First-principles data

Q: What does r²SCAN give for tetragonal Hf₄Fe₄Ge₇ in I4/mmm?
A: The density is 10.43 g/cm³, the energy above competing phases is 10 meV/atom, the cohesive energy is 5.19 eV/atom and the states at Fermi level is 0.43 per eV per atom.

Q: What does r²SCAN+rVV10 give for SrPd4Al8 in I4/mmm?
A: The formation energy is -0.67 eV/atom.

Q: What does r²SCAN give for tetragonal Ta₅Ge₃ in I4/mcm?
A: The elongation of the equilibrium shape is 1, the flatness of the equilibrium shape is 1.23, the share of the equilibrium shape on its main form of face is 29.7 %, the mean surface energy of the equilibrium shape is 2.10 J/m², the formation energy of a 5 nm particle is -0.129 eV per atom and the sphericity of the equilibrium shape is 0.97.

Task: estimate the r²SCAN+rVV10 result for the neutral point defect v(Se) in hexagonal NiNb₄Se₈ in P6₃/mmc.
Answer: change of the net moment by a vacancy -0.42 μB

Q: What does r²SCAN give for a tetragonal BaS₃(101) slab in P-42₁m (remark: about 1.3 eV more on a face of like energy)?
A: The semilocal electron affinity is 2.85 eV and the semilocal ionisation energy is 4.63 eV.

Q: What does r²SCAN give for monoclinic LaLu₃₁O₃₂(O₂)₁₆ in Cm?
A: The formation energy is -3.19 eV/atom.

Q: What does GGA-PBEsol give for an orthorhombic Mo₂NiB₂(010) slab in Immm (no spin)?
A: The surface energy is 3.40 J/m2.

Task: estimate the GGA-PBEsol result for an orthorhombic Sr₂CuGeSi₂(012) slab in Fmmm.
Answer: work function 3.44 eV

Q: What does r²SCAN give for orthorhombic Co₃Ni₅ in Cmmm?
A: The largest atomic moment is 2.03 μB, the magnetisation is 1.28 T, the size of the spin polarisation at Fermi level is 66 % and the lead of parallel spins over the best other order is 96 meV per magnetic atom.

Q: What does optB86b-vdW give for orthorhombic Y₃C in Immm?
A: The formation energy is -0.22 eV/atom.

Task: estimate the HSE result for trigonal YGaTeO₆ in P-31c.
Answer: calculated band gap 5.37 eV

Q: What does r²SCAN give for monoclinic La₃NiPt in P2₁/m?
A: The density is 8.22 g/cm³, the energy above competing phases is 35 meV/atom, the cohesive energy is 5.05 eV/atom and the states at Fermi level is 0.76 per eV per atom.

When BiBO3 (P21/c) is measured, the volume is 13.07 Å³/atom (diffraction).
Task: estimate the r²SCAN, at 300 K with vibrations result for monoclinic BiBO₃ in P2₁/c.
Answer: volume at 300 K with vibrations by r2SCAN 13.27 Å³ per atom

Q: What does r²SCAN give for triclinic Cd₃₁RuSe₃₂ in P1?
A: The formation energy is -0.64 eV/atom.

Task: estimate the r²SCAN result for rhombohedral Ta₇Cr in R-3m.
Answer: net magnetic moment 0.00 μB/atom

Task: estimate the HSE result for CaSb4Te7 in P-3m1.
Answer: calculated least direct gap 0.48 eV and calculated band gap with spin-orbit coupling 0.00 eV

Q: What does r²SCAN give for a tetragonal LiNi₂P₂(001) slab in I4/mmm (no spin)?
A: The work function is 3.61 eV.

Q: What does r²SCAN+rVV10 give for rhombohedral Rb₄SrCl₆ in R-3c?
A: The shear modulus is 9 GPa and the Young's modulus is 24 GPa.

Task: estimate the r²SCAN result for monoclinic NdRh₃Sb₂ in C2/m.
Answer: shear modulus 56 GPa and Young's modulus 148 GPa

Task: estimate the RPBE result for Cu3Al in Pmmn (remark: −0.22 eV on another face).
Answer: adsorption energy of OH by RPBE 0.07 eV

Q: What does r²SCAN give for tetragonal Ni₃Ir in I4/mmm?
A: The density is 13.19 g/cm³, the energy above competing phases is 24 meV/atom, the cohesive energy is 5.26 eV/atom and the states at Fermi level is 1.12 per eV per atom.

Q: What does r²SCAN, against HSE06's band edges give for the point defect Zn(Ga) in beta-Ga₂O₃?
A: The defect's acceptor level, above the valence-band top is 1.47 eV and the defect's deepest level, from the nearer band edge is 1.47 eV.

Task: estimate the r²SCAN result for NiAs-type CrSb in P63/mmc.
Answer: bulk modulus 76 GPa

Task: estimate the r²SCAN result for a neutral Ca vacancy in Ca2Pd4Ge3 in Cmcm.
Answer: change of the net moment by a vacancy 0.00 μB